Calculations on orthorhombic ScSbO<sub>4</sub> (Cmmm, #65) (-2% biaxial strain parallel to (010)) with MACE-MPA-0 (machine-learned potential) yield an energy relative to the unstrained cell of 16.43 meV/atom and a mean in-plane stress, positive in tension of -11.30 GPa.

With r²SCAN+D3(BJ), we obtain for tetragonal MgCuAgHfTe<sub>4</sub> (I-4, #82) a static permittivity of 10.3.

Calculations on tetragonal MgZnSn<sub>2</sub>As<sub>4</sub> (I-4, #82) with HSE yield a calculated band gap of 0.94 eV.

Calculations on KRbLaYTeS3 (Pm) with HISS yield a volume of 30.8 Å³ per atom.

With SOGGA, we obtain for Ca2AuBi (Fm-3m) (-0.75% biaxial strain in the (001) plane) a lowest optical phonon at the zone centre (negative if imaginary) of 37.59 cm⁻¹.

With HSE, we obtain for Zr3Ru6Sn2Ge (Immm) an energy of formation of -0.86 eV per atom.

With r²SCAN, we obtain for rhombohedral In<sub>4</sub>AlAsBi<sub>4</sub> (R3m, #160) (cell parameters taken from In<sub>4</sub>AlAsSb<sub>4</sub>) a calculated band gap of 0.00 eV.

With HSE, we obtain for KNaCa2I2Br4 (Amm2) a calculated band gap of 4.52 eV.

With SevenNet-0 (machine-learned potential), we obtain for Ti2IrAl3 (R-3m) a shear modulus (Hill average) of 46.06 GPa, a Young's modulus (Hill average) of 124.4 GPa, an elastic constant C11 of 195.2 GPa, an elastic constant C12 of 105.2 GPa, an elastic constant C13 of 104.6 GPa and an elastic constant C33 of 227.2 GPa.

Calculations on monoclinic Cu<sub>2</sub>MnSnTeSe<sub>3</sub> (Cm, #8) with SevenNet-0 (machine-learned potential) (remark: without LO-TO splitting) yield a top optical phonon of 195 cm⁻¹.

With r²SCAN+D3(BJ), we obtain for hexagonal La<sub>2</sub>O<sub>3</sub> (P-3m1, #164) a static permittivity of 24.9. Experimentally, it has a static permittivity of 30 (hexagonal).

Calculations on tetragonal Ir<sub>2</sub>PdZn<sub>3</sub> (P4/mmm, #123) with HSEsol yield a density of states within about 0.4 eV of the Fermi level of 0.311 states/eV per atom.

Calculations on monoclinic Al<sub>2</sub>In<sub>2</sub>PAsSb<sub>2</sub> (Cm, #8) with HSE yield a lowest optical phonon at the zone centre (negative if imaginary) of 41.30 cm⁻¹.

With HSE, we obtain for β-Be<sub>3</sub>N<sub>2</sub> (+2.4% biaxial strain parallel to (0001)) a calculated band gap of 4.74 eV. Experiment gives Be3N2 (Ia-3) a band gap of 3.8 eV (film, ellipsometry).

Calculations on cubic Hf<sub>3</sub>ZrCN<sub>3</sub> (Pm-3m, #221) (-0.8% biaxial strain parallel to (110)) with vdW-DF-cx yield a density of states within about 0.2 eV of the Fermi level of 0.276 states/eV per atom.

With MACE-MPA-0 (machine-learned potential), we obtain for Na2CdI4 (Cmmm) (remark: without LO-TO splitting) a top optical phonon of 163 cm⁻¹.

With GGA-PBEsol, we obtain for BaAg2SnO4 (I222) a volume of 16.3 Å³ per atom.

With rVV10, we obtain for monoclinic In<sub>2</sub>PbCl<sub>2</sub>Br<sub>2</sub> (C2/m, #12) a volume of 33.5 Å³ per atom.

With HSE, we obtain for trigonal YAgSe<sub>2</sub> (P-3m1, #164) an elastic constant C13 of 33.86 GPa, an elastic constant C33 of 95.55 GPa, an elastic constant C44 of 6.73 GPa, a Poisson's ratio (Hill average) of 0.376, a longitudinal speed of sound in a polycrystal of 3.583 km/s and a transverse speed of sound in a polycrystal of 1.600 km/s.

With GGA-PBEsol, we obtain for cubic MoRuNiAl (F-43m, #216) a lowest optical phonon at the zone centre (negative if imaginary) of 121.0 cm⁻¹.

With PET-MAD-S 1.6 (machine-learned potential), we obtain for cubic TiRuAl<sub>2</sub> (F-43m, #216) a volume of 14.4 Å³ per atom.

Calculations on Ba2TiSnO6 (Fm-3m) with r²SCAN (remark: without LO-TO splitting) yield a top optical phonon of 755 cm⁻¹.

With r²SCAN+rVV10, we obtain for WMo3S6Te2 (P3m1) (+2.4% biaxial strain in the (0001) plane, other dimensions held) an energy relative to the unstrained cell of 17.36 meV/atom and a mean in-plane stress, positive in tension of 5.568 GPa.

Calculations on tetragonal InGa<sub>2</sub>Ge (P4/mmm, #123) with OFR2 yield a volume of 19.8 Å³ per atom.